DFT results

formula & symmetry & method & result & experimental value \\
\hline
CrCoP & Pnma & DFT (r2SCAN) & formation enthalpy -0.56 eV per atom & - \\
CuSnF$_6$ & P$\bar{1}$ & optB86b-vdW & volume 13.1 Å3/atom & volume 13.44 Å³/atom (diffraction) \\
Ta$_4$CAs$_2$N & P$\bar{3}$m1 & DFT (r2SCAN) & elastic shear modulus 100 GPa; Young's modulus 261 GPa & - \\
ZnCl$_2$ & Pa$\bar{3}$ & hybrid DFT (HSE06) & calculated bandgap energy 3.61 eV & - \\
Na2IrO4 & C2/c & hybrid DFT (HSE06) & Heyd–Scuseria–Ernzerhof (HSE06) energy gap E$_g$ 2.01 eV & - \\
Cs$_2$GdInO$_4$ & P2$_1$ & DFT (r2SCAN) & volume 22.6 Å3/atom & - \\
SiP & C2/m & r²SCAN+rVV10 & mass density 2.37 g/cm^3; decomposition energy (negative if stable) -42 meV/atom; cohesive energy E$_c$ 4.35 eV per atom & SiP (Cmc21): density 2.4 g/cm³ (powder) \\
TaW4Ge2Si & I4/mcm & DFT (r2SCAN) & formation enthalpy -0.01 eV per atom & - \\
Co$_3$Au$_3$Zn$_2$Ga$_4$ & P4/mmm & DFT (r2SCAN) & magnetic moment 0.00 μB per atom & - \\
WC-type NbN & P-6m2 & DFT (PBE) & mass density 8.11 g/cm^3; decomposition energy (negative if stable) -71 meV/atom; cohesive energy E$_c$ 7.27 eV per atom; DOS at the Fermi level 0.11 per eV per atom & NbN (NaCl type, Fm-3m): density 8.4 g/cm³; NbN (phase not stated): cohesive energy 7.52 eV per atom \\
RbAlAs$_2$S$_5$ & C2 & r²SCAN+rVV10 & mass density 2.88 g/cm^3; decomposition energy (negative if stable) 19 meV/atom; cohesive energy E$_c$ 3.66 eV per atom & - \\
Zn3Al2Te6 & C2 & HSEsol & magnetic moment 0.00 μB per atom & - \\